Simulation summary

ZrAuIn (No. 216) by QSGW with the vertex => quasiparticle band gap from QSGW including vertex corrections 0.53 eV, minimum vertical gap Eg,dir at the vertex-corrected QSGW level 0.63 eV
Ca3Ag3Sb2P (No. 189) by r²SCAN => net spin moment 0.0 Bohr magnetons per atom
NaBe2F5 (C2) by r2SCAN+rVV10 => ρ 2.39 g cm⁻³, energy above the lowest-energy combination of other phases 44 meV per atom, cohesion energy 5.04 eV per atom
KBaI3 (No. 161) by r2SCAN+rVV10 => ρ 3.64 g cm⁻³, energy above the lowest-energy combination of other phases 73 meV per atom, cohesion energy 3.36 eV per atom
Zr8P7 (Fm-3m), compare: mixture by RPBE => V0 (RPBE) 19.69 A^3/atom, ΔEf (RPBE) -1.249 eV per atom
Ni3Al7 (No. 229) by PBEsol, Reuss's bound at 300 K => PBEsol-calculated K_Reuss at 300 K 117.8 GPa
CsYCdSe3 (Cmcm) by r2SCAN+rVV10 => cell volume per atom 31 A^3/atom; vs experiment: volume 30.91 Å³/atom (153 K, diffraction)
ZnPtUO6 (P312) by HSE06 => cell volume per atom 12 A^3/atom